HSE06+D3 gives C5H5FAtN in P21/m a theoretical minimum vertical band gap of 2.742 eV. HSE12 predicts that La2ZrN2Se2 in I4/mmm has a theoretical minimum vertical band gap of 1.890 eV. evGW0@r2SCAN gives C4H5NO3 in P212121 a theoretical minimum vertical band gap of 8.022 eV. DFT-LDA predicts that AgSnGaF6 in P3 has a theoretical minimum vertical band gap of 3.534 eV. HSE06 hybrid DFT predicts that Ca3MgC4N8 in R-3m has a theoretical minimum vertical band gap of 5.246 eV, a direction-averaged hole mass mh (harmonic mean) of 0.897 m_e, a Voigt–Reuss–Hill shear modulus of 25.68 GPa, a modulus of elasticity (Hill average) of 69.42 GPa, an elastic stiffness c11 of 111.6 GPa and an elastic stiffness c12 of 37.59 GPa. rVV10 predicts that C6H9BrN2Se2 in C2/c has a theoretical minimum vertical band gap of 2.152 eV. r2SCAN+SOC predicts that MgSnSSe in P63mc has a theoretical minimum vertical band gap of 1.962 eV. r2SCAN meta-GGA predicts that Ca5P8 in C2/m has a theoretical minimum vertical band gap of 1.450 eV. HSE06@PBE gives Hf3ZrO8 in P-4m2 (-2% biaxial strain in the (001) plane) a theoretical minimum vertical band gap of 6.510 eV. r2SCAN meta-GGA predicts that LiNaTa2Se6 in Amm2 has a theoretical minimum vertical band gap of 1.490 eV. DD-r2SCANH gives SiCl3 in R-3 a theoretical minimum vertical band gap of 8.731 eV. DFT-LDA gives AsCl3 in R-3 (at 4 GPa) a theoretical minimum vertical band gap of 3.320 eV. DFT (PBEsol) predicts that KAlTe2 in I4/mcm has a theoretical minimum vertical band gap of 1.711 eV. HSE06 hybrid DFT gives Ag3CuS2 in I41/a (under biaxial strain of -0.8% in the (001) plane) a theoretical minimum vertical band gap of 1.963 eV and a median optical excitation energy of 4.945 eV. In experiments on Ag3CuS2 (I41/amd), the optical gap is 1.05 eV (at room temperature, by diffuse reflectance, on a powder). HSE06 hybrid DFT gives Mg4STe3 in P3m1 a theoretical minimum vertical band gap of 2.704 eV. HSE06 hybrid DFT predicts that Mn4Si7 in P-4c2 (-1.6% uniaxial strain along [001]) has a theoretical minimum vertical band gap of 1.588 eV. In the lab, Mn4Si7 (P-4c2) shows a smallest direct gap of 0.9 eV (film, optical absorption).